How well do first-principles methods describe CeCoGe2 (Cmcm)?

Band gap: calculated: r²SCAN 0.00 eV | lab: 0 eV (a metal, no gap)